Calculated properties

With optB86b-vdW, we obtain for FeNi3 (No. 123) a net magnetic moment μ of 1.09 μB/atom. As measured, FeNi3 (Pm-3m) has a saturation moment per atom of 1.183 μB (magnetic induction).
With PBEsol, we obtain for the (001) surface of Ga5NiIr6 (No. 71) (t_film = 6.4 Å) a net magnetic moment μ of 0.00 μB/atom.
With optPBE-vdW, we obtain for the (010) surface of PuOsB4 (Cmmm) (4.7 Å film) (remark: not the ground state) an electron work function of 3.49 eV.
Calculations on V_Co^{0} (site 1 of 3) in Ni5Co3 (No. 25) (supercell of 32 atoms, under cobalt-rich conditions) with r2SCAN+rVV10 (remark: doubtful: it includes the strain energy of another functional's geometry) yield an E_form of 1.88 eV.
Calculations on V_Cu^{0} in Al4CuIr2 (No. 166) (supercell size: 49 atoms) with r²SCAN yield a mean radial shift ⟨Δr⟩ of the defect's first neighbours (negative if inward) of -0.031 Å and a max. displacement of host atoms of 0.118 Å.
Calculations on the (10-10) surface of Co3Fe (No. 164) (t_film = 4.2 Å) with r²SCAN yield a specific surface energy of 2.26 J/m2.
Calculations on UGeO4 (I41/a) with HISS (remark: doubtful) yield a theoretical E_g of 0.00 eV.
With PBEsol, we obtain for the (010) surface of Ca3Cu2O5 (Immm) (5.7 Å film) an ionisation energy of 3.81 eV.